First-principles data

With HSE06+D3(BJ), we obtain for a sheet of 4Hb-TaS2 (space group P63/mmc) (3 layers) a work function of 5.13 eV. When TaS2 (P-3m1) is measured, the work function is 5.2 eV.

Calculations on the (010) surface plane of InCu2Pd3 (space group Cmmm, orthorhombic) (18.5 Å film) with OFR2 yield a work function of 4.48 eV.

Calculations on the (110) surface plane of InCu2Mg (space group Fm-3m, cubic) (8.9 Å film) with HSE06 hybrid DFT (remark: doubtful) yield a work function of 4.09 eV.

With WC, we obtain for the (100) surface of BaAu2Ga2 (space group I4/mmm) (9.1 Å film) a work function of 3.25 eV.